| Compound | Symmetry | System | Method | Remark | Result | experiment |
|---|---|---|---|---|---|---|
| CaMg2Cu2 | I4/mmm | (100) surface, 8.3 Å film | DFT (PBEsol) | - | work function 3.62 eV | - |
| HgZn2S2Te | Imm2 | - | DFT (PBEsol) | - | formation energy -0.48 eV/atom | - |
| ThPtIn | P-62m, no. 189 | (10-10) facet, t_film = 6.5 Å | PET-OMat-S (machine-learned potential) | - | surface energy 1.23 J m-2 | - |
| Pt3Ni4 | Immm, no. 71 | (010) facet, t_film = 8.9 Å | MEAM (force field) | - | surface energy 2.01 J m-2 | - |
| LaPd3S4 | Pm-3n, no. 223 | - | r2SCAN meta-GGA | - | length of lattice vector a 6.764 angstrom | a = 6.734 Å (cubic NaPt3O4 type, single crystal, 213 K, single-crystal X-ray diffraction) |
| Nb3S | C2, no. 5 | point defect N_S, 1 of 8 replaced | r²SCAN+D3(BJ) | - | electronic density of states near the Fermi level (within about 0.4 eV) 0.580 states/eV per atom | - |
| Sc2Se3 | - | point defect Y_Sc in a sheet, 1 of 14 replaced | HISS | - | theoretical largest spacing between adjacent energy levels near the Fermi level 2.859 eV; theoretical HOMO-LUMO energy gap ΔEHL 2.859 eV | - |
| Sc6GaN7 | I4/mmm | - | DFT (PBEsol) | - | compression modulus 212 GPa | - |
| MgCd5ZnTe7 | R3m | Se substituting for Te (site 5 of 7), 1 in 21 | MACE-MPA-0+D3(BJ) (machine-learned potential) | - | substitution energy E_sub -0.57 eV | - |
| Ga2Al4AsSb5 | Pmm2, no. 25 | point defect Ge_Ga, 1 of 8 replaced | LAK | doubtful | net spin magnetic moment per cell 0.257 Bohr magnetons; largest on-site spin moment 0.045 Bohr magnetons | - |
| BaHOBr | Pnma, no. 62 | point defect Te_Br, 1 of 8 replaced | HSE06 hybrid DFT | - | length of lattice vector a 7.573 angstrom; cell parameter along the b axis 4.412 angstrom; cell parameter along the c axis 10.97 angstrom; average bond length at the dopant site (2 nearest neighbors) 3.009 angstrom; ΔV_atom/V_atom 2.141 % | - |
| YSc2N3 | Pmmn, no. 59 | point defect Al_Sc (site 1 of 2), 1 of 8 replaced | DFT-LDA | doubtful: it includes the strain energy of another functional's geometry | substitution energy E_sub 2.51 eV | - |